Computed values

tongbaite (trichromium dicarbide) by DFT (PBE) -> volume 8.8 Å³ per atom [lab value: volume 8.98 Å³/atom (diffraction)]